DFT results

Crystal  Space group  System  Theory  Remark  Result  measured
V5Se4  #87  +2.25% (001) biaxial strain  r²SCAN  -  a-axis lattice constant 9.482 Å; unit-cell parameter c 3.291 Å; density 6.404 g/cm3; average nearest-neighbor distance ⟨d_NN⟩ 2.522 Å; shortest V–neighbor distance in the first coordination shell 2.503 Å; maximum first-shell V–neighbour separation r_max 2.692 Å  -
Ni5Co2Sn  I4/mmm  -  r²SCAN  -  bulk elastic modulus 197 GPa  -
In2B2As3Sb  #42  -  BEEF-vdW  -  near-Fermi-level density of states (DOS, window half-width ≈ 0.2 eV) 0.072 states/eV per atom  -
IrAl2  Fm-3m  -  DFT-LDA  -  volume 16.3 Å³ per atom  -
LaSb2O4Cl  #123  -  GGA-PBEsol  -  volume 16.2 Å³ per atom  -
VCo5Ga6  Immm  -  MS-PBEl  -  near-Fermi-level density of states (DOS, window half-width ≈ 0.4 eV) 0.415 states/eV per atom; spin polarization P close to the Fermi level 16.29 %; max. atomic spin moment m_s 1.767 μ_B  -
VFe3  #139  lattice fixed to that of VPt3  r²SCAN  doubtful  average nearest-neighbor distance ⟨d_NN⟩ 2.730 Å; average distance from the Fe site to its 12 nearest neighbors 2.752 Å  -
A15 V3Sn  -  uniaxial [111] strain of -3.6%  BEEF-vdW  -  volume 15.3 Å³ per atom  unstrained V3Sn (Pm-3n): volume = 15.23 Å³/atom (diffraction)
Ge6H12N3OP  #160  -  MS1  doubtful: it includes the strain energy of another functional's geometry  heat of formation -0.06 eV per atom  -
ReAu3Cu  C2/c  -1% biaxial strain in the (100) plane  GGA-PBEsol  -  calculated electronic band gap 0.00 eV  -
ZrCdMg2  #123  -  r²SCAN  -  heat of formation -0.07 eV per atom  -
BaMgNi5P2  P4/mmm  +1% uniaxial strain along [110]  r²SCAN  -  calculated electronic band gap 0.00 eV  -
Ru3Rh3Al2  Pmmm  -  GGA-PBEsol  -  heat of formation -0.21 eV per atom  -
MnCoNbSi2  #119  -  HSE  not the ground state  near-Fermi-level density of states (DOS, window half-width ≈ 0.2 eV) 0.253 states/eV per atom; spin polarization P close to the Fermi level -36.37 %; max. atomic spin moment m_s 3.346 μ_B  -
NiVO4  #74  +2.4% biaxial strain in (001), no Poisson relaxation  HSE  -  max. atomic spin moment m_s 0.984 μ_B  -
C5H6IN3O2  P212121  at 1 GPa  HSE06+D3(BJ)  doubtful  hole effective mass m_h* harmonically averaged over directions 5.957 m0  -
LuIrAl  #189  -  HSEsol  -  near-Fermi-level density of states (DOS, window half-width ≈ 0.2 eV) 0.481 states/eV per atom  -
Hf5TaVC3  #156  at a pressure of 4.5 GPa  vdW-DF2  -  volume 16.3 Å³ per atom  -
HfTiMo2N2  #6  +2.25% shear, axes [001] and [010]  GGA-PBEsol  -  near-Fermi-level density of states (DOS, window half-width ≈ 0.2 eV) 0.447 states/eV per atom; ΔE vs. the undeformed cell 3.290 meV per atom; shear stress τ 3.742 GPa  -
Lu5Se4S  #139  -  BEEF-vdW  -  near-Fermi-level density of states (DOS, window half-width ≈ 0.2 eV) 0.391 states/eV per atom  -
Ti2SiGeO8  #119  -  MACE-MPA-0+D3(BJ) (machine-learned potential)  -  C44 38.53 GPa; Poisson's ratio (Voigt–Reuss–Hill average) 0.367; longitudinal sound speed in the polycrystalline material 8.211 km/s; speed of sound (shear waves, polycrystal) 3.764 km/s; Debye temperature from elastic constants 582.5 K  -
La4AgZn2Al  #5  -  WC  doubtful: it includes the strain energy of another functional's geometry  heat of formation -0.24 eV per atom  -
MgSnP2O8  #12  -  GGA-PBEsol  -  calculated electronic band gap 2.91 eV  -
Cd2LaRh  #63  -  GGA-PBEsol  -  heat of formation -0.50 eV per atom  -
TiMo3S2Te6  P3m1  -  rev-vdW-DF2  -  heat of formation -0.47 eV per atom  -
Pt5TiGe3  #38  -  PET-OMat-S (machine-learned potential)  -  volume 16.3 Å³ per atom  -
HgMnH6  #12  -  rev-vdW-DF2  -  near-Fermi-level density of states (DOS, window half-width ≈ 0.2 eV) 0.152 states/eV per atom; spin polarization P close to the Fermi level -50.26 %; max. atomic spin moment m_s 2.806 μ_B  -
Ag12Sn2BiSb  #139  -  optB88-vdW  -  near-Fermi-level density of states (DOS, window half-width ≈ 0.4 eV) 0.283 states/eV per atom  -
MgBeZn2Se4  #39  -  GGA-PBEsol  -  calculated electronic band gap 2.02 eV  -
In3Al2P5  #160  -2% (11-20) biaxial strain  r²SCAN  -  calculated lowest direct band-gap energy E_dir 1.748 eV  In3Al2P5 (alloy, P63mc): band gap = 2.23 eV (nanostructure, 300 K, photoluminescence)
Pb2ZrO4  I4/mmm  -  vdW-DF  -  heat of formation -2.31 eV per atom  -
Si6CSn4Ge  #1  -  r²SCAN  -  maximum first-shell Sn–neighbour separation r_max 2.651 Å  -